First-principles data

SevenNet-0 (machine-learned potential) run on InGa3NSb3 (P3m1) finished: cell volume per atom = 27 Å3/atom
HSE06+D3 run on C5H4N2O2 (P2_1/m), -2% strain applied along the [010] axis finished: calculated smallest direct gap = 4.402 eV, ΔE vs. the undeformed cell = 0.342 meV/atom, uniaxial stress (tension positive) = -0.507 GPa
r²SCAN run on LaCuGa3 (I4mm), -1% strain applied along the [110] axis finished: a-axis length = 4.263 Å, unit cell dimension c = 10.44 Å, density ρ = 7.205 g/cm^3, mean nearest-neighbor separation = 2.580 Å, shortest Ga nearest-neighbour distance = 2.415 Å, longest center-to-vertex distance in the Ga coordination polyhedron = 2.662 Å [lab value: unstrained LaCuGa3 (I4mm): a = 4.284, c = 10.448 Å (293 K, diffraction)]
r²SCAN run on V4Co5Bi5 (I-4) finished: calculated smallest direct gap = 1.004 eV
M05-2X run on Mo3S4Se2 (Cm), +3% biaxial strain parallel to (001) finished: calculated band gap = 3.6 eV
r²SCAN-L run on Ga6AsSb5 (C222) (remark: doubtful: it includes the strain energy of another functional's geometry) finished: ΔE_f = -0.2 eV atom⁻¹
r²SCAN run on RbKAuBr4 (Pmmm) finished: density of states within about 0.2 eV of the Fermi energy = 0.411 states/eV per atom
HSE06@PBE run on Mo4SSe3Te4 (Cm), [010]–[100] shear strain: +3.6% finished: calculated band gap = 1.0 eV
revM11 run on BaSrAg2Au2Sn2Se8 (P2), +2% biaxial strain in the (001) plane finished: calculated band gap = 5.3 eV
HSE run on Ag2CdSiTe4 (Ama2) finished: calculated band gap = 0.0 eV
HSE run on Sn6Ge5Si (P3m1), -2.4% biaxial strain parallel to (0001) finished: calculated band gap = 0.0 eV
r²SCAN run on Cd5ZnS4Te2 (P3m1) finished: isotropic shear modulus μ (Hill approximation) = 15.66 GPa, E_VRH = 42.76 GPa, second-order elastic constant C11 = 72.67 GPa, second-order elastic constant C12 = 42.43 GPa, second-order elastic constant C13 = 38.79 GPa
GGA-PBEsol run on Co3GaGe2 (P6/mmm) finished: density of states within about 0.2 eV of the Fermi energy = 0.835 states/eV per atom, spin polarisation in the vicinity of the Fermi level = -39.84 %, isotropic shear modulus μ (Hill approximation) = 93.10 GPa, E_VRH = 237.1 GPa, second-order elastic constant C11 = 293.2 GPa, second-order elastic constant C12 = 126.7 GPa
PBEsol+SOC run on B2 MnPd (Pm-3m), +2.4% biaxial strain in the (001) plane, other dimensions held (remark: not the ground state) finished: magnetic moment per atom = 2.2 μB per atom
PET-OMat-S (machine-learned potential) run on PtCu6Tl (P-6m2) finished: ΔE_f = 0.1 eV atom⁻¹
r²SCAN run on CO2 (Pbcn) finished: calculated band gap = 7.2 eV